Computed values

HSE03 run on rhombohedral cesium gallium niobium chloride (Cs4GaNbCl12) (space group No. 166) finished: theoretical Eg (direct) = 1.551 eV
r2SCAN run on orthorhombic Mo2Fe intermetallic (space group No. 69), +3% axial strain in the [001] direction finished: average DOS within approximately ±0.2 eV of the Fermi level = 0.626 states/eV per atom, mean carrier speed at the Fermi energy = 5.655 10⁵ m/s, spin polarization near the Fermi level = 18.33 %, largest local magnetic moment (spin contribution) = 2.686 Bohr magnetons
PBE run on monoclinic PtPdGeSi (space group No. 11), +1% (100) biaxial strain, out-of-plane dimension fixed finished: theoretical band gap Eg = 0.0 eV
PBEsol run on tetragonal NiCu8Sn3 intermetallic (space group No. 119) finished: E_form = 0.0 eV/atom
PET-OMat-S (machine-learned potential) run on cubic CaGa2 intermetallic (space group No. 227) finished: longitudinal acoustic velocity (polycrystalline average) = 4.414 km s⁻¹, vt (polycrystal) = 2.809 km s⁻¹, ΘD (elastic) = 331.9 K
SCAN run on Cs2ZrF4Br2 (space group P4/mmm), +1% uniaxial strain along [001] (remark: doubtful) finished: DOS at the Fermi level = 0.426 states/eV per atom
PBE run on zinc-blende InP (space group F-43m) finished: theoretical Eg (direct) = 0.441 eV; vs observed: band gap 1.42 eV (Varshni fit to 0 K)
PBE run on SbGaNAs (space group Pm) finished: mean atomic volume = 20 Å³ per atom
TPSS run on hexagonal SrLiSn intermetallic (space group No. 194), +1.5% biaxial strain parallel to (0001) finished: mean atomic volume = 29 Å³ per atom
PBEsol run on monoclinic yttrium scandium aluminum nitride (YSc4AlN6) (space group No. 6), [001], [010] shear strain component = +3.6% finished: E(ε) − E(0) = 6.526 meV per atom, τ = 5.127 GPa
optB86b-vdW run on trigonal tin lead silicide (Sn2Pb3Si3) (space group No. 156), pressurized to 2 GPa finished: theoretical band gap Eg = 0.0 eV
mBJ run on Cd7ZnS8 (space group P3m1), +0.8% biaxial strain in the (11-20) plane finished: theoretical band gap Eg = 2.7 eV
PBEsol run on Ba2ZrPbO6 (space group P4/mmm), +2% uniaxial strain along [001] finished: CBM effective mass = 0.19 m0
PBEsol run on rhombohedral manganese titanium tin oxide (MnTi2SnO6) (space group No. 146), +2% biaxial strain parallel to (0001) finished: largest local magnetic moment (spin contribution) = 4.307 Bohr magnetons, E(ε) − E(0) = 8.276 meV per atom, ⟨σ∥⟩ (tension positive) = 6.137 GPa
r²SCAN+D3(BJ) run on Cd5ZnS2Se4 (space group P3m1) finished: CBM effective mass = 0.12 m0
GW (G₀W₀@PBE) run on tetragonal CsSnClI2 (space group No. 123), pressurized to 1 GPa finished: theoretical Eg (direct) = 0.766 eV
CHGNet 0.3.0 (machine-learned potential) run on rhombohedral indium gallium aluminum antimonide (InGa4Al3Sb8) (space group No. 160) finished: mean atomic volume = 31 Å³ per atom
PET-OMat-S (machine-learned potential) run on tetragonal MnPdCo2 intermetallic (space group No. 99) (remark: without LO-TO splitting) finished: highest optical phonon frequency at Γ = 271 cm⁻¹
SevenNet-0 (machine-learned potential) run on Pb2BiNbO6 (space group Amm2) finished: E_form = -1.7 eV/atom
RPBE run on Al2Rh (space group P4/mmm), +6.75% shear strain between [100] and [001] finished: average DOS within approximately ±0.2 eV of the Fermi level = 0.429 states/eV per atom, mean carrier speed at the Fermi energy = 6.954 10⁵ m/s, E(ε) − E(0) = 13.16 meV per atom, τ = 3.649 GPa
PBE run on ZrCuInBi (space group P4/nmm) finished: a-axis length = 4.176 Å, c-axis length = 9.811 Å, volumetric mass density = 9.291 g/cm3, nearest-neighbor distance averaged over all atoms = 2.887 Å, minimum first-shell distance around Bi = 2.785 Å, longest Bi bond length in the first coordination shell = 3.024 Å
PBEsol run on tetragonal TaIrCo2 intermetallic (space group No. 123), pressurized to 15 GPa finished: average DOS within approximately ±0.2 eV of the Fermi level = 0.762 states/eV per atom, mean carrier speed at the Fermi energy = 3.303 10⁵ m/s
PBE run on tetragonal WGeO4 (space group No. 123) finished: mean atomic volume = 10 Å³ per atom
MS2 run on tetragonal TaRuCoPt intermetallic (space group No. 99) finished: average DOS within approximately ±0.2 eV of the Fermi level = 0.866 states/eV per atom, mean carrier speed at the Fermi energy = 2.133 10⁵ m/s, spin polarization near the Fermi level = -46.56 %